Simulation summary

tetragonal CsAuCl3 perovskite (space group I4/mmm) | HSE06 hybrid DFT | calculated least direct gap: 1.89 eV
orthorhombic Ga2Sn2S5 (space group Pna21) | r²SCAN+D3 | volume: 23 Å³ per atom [measured: volume 23.33 Å³/atom (diffraction)]